Ni7 W1 (Fm-3m), +1.6% uniaxial strain along [111] / LDA (remark: doubtful) / highest spin magnetic moment among all atomic sites: 0.000 Bohr magnetons
FeS6F2 (P-1), spins alternating (100) planes / r2SCAN0 / magnetic moment per atom: 0.00 μ_B/atom
As3 B2 In2 N1 (Amm2) / HSEsol / calculated E_g: 0.00 eV
C14H24Si2 (C2/m), at 0.5 GPa / AK13 / calculated smallest direct gap: 5.135 eV
In2 Te3 (Fdd2) / MS0 / calculated E_g: 0.00 eV [experimental value: In2 Te3 (F-43m): band gap 1.0 eV (298 K)]
Co1 Ni1 Ta4 (Cccm) / MS-B86bl (remark: doubtful: it includes the strain energy of another functional's geometry) / energy per atom referenced to the Cmme atomic arrangement: -3.846 meV per atom
Mn2 Na3 O6 Sb1 (C2/m) / PBEsol / cell volume per atom: 11.6 A^3/atom [experimental value: volume 11.72 Å³/atom (298 K, diffraction)]
Pb1 Sn1 V6 (Pm-3), on the lattice of V6AlSn / r2SCAN (remark: doubtful: the cells may be in different spin or electronic states, so their differences needn't come from the stated change) / near-Fermi-level density of states (DOS, window half-width ≈ 0.2 eV): 1.343 states/eV per atom / shear modulus (VRH average): 30.12 GPa / E_VRH: 86.44 GPa / single-crystal elastic constant C11: 343.1 GPa / single-crystal elastic constant C12: 159.8 GPa / single-crystal elastic constant C44: 11.00 GPa
C2 Nb3 P2 Sc1 (P3m1) / vdW-DF3-opt1 / cell volume per atom: 13.8 A^3/atom
Hf3 N4 Y1 (P63/mmc) / PET-OMAD-S (machine-learned potential) / bulk modulus B: 229 GPa
hcp Hf (P63/mmc) / SCAN / cell volume per atom: 21.7 A^3/atom [experimental value: volume 22.35 Å³/atom (diffraction)]
Hf1 S3 Te3 Zr2 (Cm), -1.2% biaxial strain in the (001) plane / r2SCAN+D3(BJ) / near-Fermi-level density of states (DOS, window half-width ≈ 0.2 eV): 0.156 states/eV per atom / strain energy per atom: 2.919 meV per atom / average in-plane stress (σ_xx + σ_yy)/2 (tensile > 0): -1.389 GPa
Al1 Ni1 Ru6 (P4/mmm) / PBEsol / cell volume per atom: 13.1 A^3/atom
L21 TiFe2Si / LDA / cell volume per atom: 10.9 A^3/atom
ordered Cd0.5Mg0.5S (Cmc21) / TPSSh / calculated smallest direct gap: 2.051 eV
Mg4 O5 V1 (I4/m), spins up-up-down / PBE0-1/3 / magnetic moment per atom: 0.10 μ_B/atom